DFT results

Q: What does G0W0 from HSE06 give for SrCaMg2Si2 (P4mm) (start: HSE06)?
A: The lowest direct QP gap from one-shot GW starting from HSE06 is 0.56 eV and the difference between the lowest direct and fundamental band gaps (E_dir − E_g) from G₀W₀ on top of HSE06 is 0.01 eV.

Task: estimate the r²SCAN+rVV10 result for Nb2CsCl7 (Fdd2, #43).
Answer: E_f -1.75 eV per atom

Task: estimate the r²SCAN result for IrCr2N (P63/mmc, #194).
Answer: cell volume per atom 11.2 Å³/atom

Task: estimate the r²SCAN result for lanthanum fluoride (P63/mmc, #194).
Answer: net spin moment 0.00 μB/atom

Task: estimate the r²SCAN+rVV10 result for Ti2Te2Se (R-3m, #166).
Answer: crystal density 6.09 g cm⁻³, formation energy ΔE_cp relative to the most competing phases 78 meV atom⁻¹, cohesive energy per atom 4.47 eV per atom and DOS at the Fermi level 0.39 per eV per atom

Q: What does HSE06 with spin-orbit coupling give for Li2PtS2 (C2/m)?
A: The E_g,dir − E_g (HSE06+SOC) is 0.81 eV and the SOC-induced band gap narrowing (HSE06) is -0.04 eV.

Task: estimate the r²SCAN+D4 result for NbI3 (C2/m).
Answer: calculated bandgap energy 0.00 eV

Q: What does HSE06 give for LiOH (Ama2)?
A: The calculated E_g^dir is 6.61 eV.

Task: estimate the r²SCAN+rVV10 result for platinum(II) bromide (Immm, #71).
Answer: net spin moment 0.00 μB/atom

Q: What does r²SCAN give for cadmium arsenate (C2, #5)?
A: The bulk modulus B is 86 GPa.

When Mg3Nb6O11 (P-3m1) is measured, the volume is 11.80 Å³/atom (diffraction).
Q: What does PBE give for Mg3Nb6O11 (P-3m1)?
A: The cell volume per atom is 12.1 Å³/atom.

Task: estimate the r²SCAN result for OsUKO6 (P4/nmm, #129).
Answer: cell volume per atom 14.5 Å³/atom

Task: estimate the HSE06 result for HgLiCsS2 (I-4m2, #119).
Answer: calculated bandgap energy 2.27 eV

Q: What does PBE give for GdPdSn (Pnma)?
A: The maximum local magnetic moment is 6.96 μ_B, the net magnetization is 0.00 T, the abs(P(E_F)) is 0.0 % and the FM stabilisation energy against the most favourable competing order is -4 meV per magnetic atom.

Task: estimate the r²SCAN result for Y2Co15Cu2 (C2/m).
Answer: maximum local magnetic moment 1.94 μ_B, net magnetization 1.22 T, abs(P(E_F)) 59 % and FM stabilisation energy against the most favourable competing order 89 meV per magnetic atom

Task: estimate the r²SCAN+D3 result for bromine (I4/mmm, #139).
Answer: calculated bandgap energy 0.00 eV

Q: What does r²SCAN give for HfHgO3 (R-3c, #167)?
A: The net spin moment is 0.00 μB/atom.

Task: estimate the r²SCAN+rVV10 result for RbBiFe2O5 (Pbcn).
Answer: net spin moment 0.00 μB/atom

Q: What does r²SCAN give for Cr2Mn2MgSe6 (R-3, #148)?
A: The cell volume per atom is 20.4 Å³/atom.

Q: What does r²SCAN+U give for MoTlF4 (I41md, #109)?
A: The max. AM spin splitting is 0.28 eV, the avg. altermagnetic splitting ΔE_avg is 0.037 eV and the stabilization energy of the best altermagnetic state over the best non-altermagnetic state is 5.6 meV per magnetic atom.

Q: What does PBE give for A15 SnTa3?
A: The bulk modulus B is 180 GPa.

Q: What does r²SCAN give for V3AlB2 (Pmmn)?
A: The bulk modulus B is 199 GPa.

Task: estimate the the free ion's multiplets result for EuLiO2 (P21/c, #14).
Answer: 300 K effective moment of the f-block ion in the free-ion limit 3.1 μ_B

Task: estimate the a learned potential, on a structure that the potential relaxed and DFT didn't result for RhZr6Ge2 (P-62m, #189).
Answer: volume of the MLFF-optimized structure without DFT optimization 19.79 Å³/atom, E_f (MLIP energy and geometry, not DFT-relaxed) -0.667 eV per atom and MLIP energy above competing phases (MLIP-relaxed structure, no DFT relaxation) 55 meV atom⁻¹

Task: estimate the r²SCAN result for NiNaS2 (R3m, #160).
Answer: crystal density 3.57 g cm⁻³, formation energy ΔE_cp relative to the most competing phases 49 meV atom⁻¹, cohesive energy per atom 3.63 eV per atom and DOS at the Fermi level 0.41 per eV per atom

Q: What does r²SCAN give for trigonal cesium antimony bromide (P-3m1, #164)?
A: The E_f is -1.35 eV per atom.

Q: What does r²SCAN+rVV10 give for Bi2GaCa3Ba3 (P-62m, #189)?
A: The E_f is -0.82 eV per atom.

Task: estimate the HSE06 result for SmLiO2 (P21/c, #14) (remark: 4f levels left out).
Answer: calculated E_g^dir 5.53 eV

Q: What does r²SCAN give for BaPdC4N4 (P4/mmm, #123)?
A: The crystal density is 2.69 g cm⁻³ and the cohesive energy per atom is 5.75 eV per atom.

Q: What does r²SCAN+rVV10 give for RbF·2H2O (Ama2)?
A: The E_f is -1.52 eV per atom.

Task: estimate the r²SCAN+rVV10 result for PbC6ClF (P1, #1).
Answer: calculated bandgap energy 0.00 eV

Experimentally, Be3N2 (P63/mmc) has a density of 2.71 g/cm³ (β, hexagonal, theoretical density).
Q: What does PBE give for hexagonal beryllium nitride?
A: The crystal density is 2.66 g cm⁻³, the formation energy ΔE_cp relative to the most competing phases is 29 meV atom⁻¹ and the cohesive energy per atom is 5.38 eV per atom.